Compound	Space group	Case	Method	Remark	Result	experiment
Ba2PtInO6	Fm-3m	P substituting for O, 1 in 24	r2SCAN+D3(BJ)-ATM	-	D(E) averaged from about 0.4 eV below to about 0.4 eV above EF 0.500 states/eV per atom	-
TaReSi	P31m, No. 157	Re(Si)^0 defect (6-fold site), 27-atom cell, from the pure elements	rev-vdW-DF2	doubtful: it includes the strain energy of another functional's geometry	formation energy E_f 2.60 eV	-
B4 magnesium selenide	-	-	HSE03	-	calculated maximum bandgap in the neighbourhood of the Fermi energy 3.440 eV; calculated highest occupied to lowest unoccupied eigenvalue gap 3.440 eV	MgSe (zincblende, F-43m): band gap 4.0 eV
Sr5Sn3	Fmmm, No. 69	As(Sn) defect (8-fold site), 1 in 12	r2SCAN	-	cell length a 12.12 Å; b 12.13 Å; lattice parameter c 16.32 Å; doped-site bond distance d_avg, averaged over the 8 nearest neighbours 3.530 Å; change in average atomic volume -1.365 %	-
ZrMoSe4	-	two-dimensional (2D) nanosheet	PBEsol	-	electron affinity 5.53 eV	-
La2IrPt3Ga4	C222, No. 21	Pb(Ga) defect (site 2 of 3), 1 in 12	HSE06	-	D(E) averaged from about 0.4 eV below to about 0.4 eV above EF 0.433 states/eV per atom	-
Sc4CoPd2Zn	R-3m, No. 166	O(i)^0 defect, 32-atom cell	HSEsol	-	D(E) averaged from about 0.4 eV below to about 0.4 eV above EF 0.451 states/eV per atom	-
W2Co3Ni3(10-10)	R32, No. 155	5.8 Å film	r2SCAN	-	calculated bandgap 0.00 eV	-
Ba2Au	Fd-3m, No. 227	-	r2SCAN+SOC	-	D(E) averaged from about 0.4 eV below to about 0.4 eV above EF 0.916 states/eV per atom	-
Ta2BP(11-20)	P63/mmc, No. 194	8.3 Å film	HSE06	doubtful: it includes the strain energy of another functional's geometry	γ_surf 3.42 J/m²	-
Be2HgZn3S6(100)	C2, No. 5	5.6 Å film	PBEsol	-	electron affinity 3.97 eV	-
YNb2O6	C2/m, No. 12	-	r2SCAN	-	volume per atom 13.6 Å^3/atom	-
Ta12MoW5	Cm, No. 8	middle pair	PET-OMat-S (machine-learned potential)	-	pair interaction energy E_int (negative values indicate attraction) 0.002 eV	-
NbPdGa(110)	I4mm, No. 107	10.2 Å film	HSE06	-	vacuum work function 4.23 eV	-
bismuth(III) selenide	P-1, No. 2	-	B3PW91	-	calculated maximum bandgap in the neighbourhood of the Fermi energy 1.980 eV; calculated highest occupied to lowest unoccupied eigenvalue gap 1.980 eV	Bi2Se3 (trigonal layered, R-3m): band gap 0.2 eV (optical measurement)
Mg2CuInSe4	Cm	Sn substituting for In, 1 in 6	HSEsol	doubtful	total spin moment ms of the cell 1 μB	-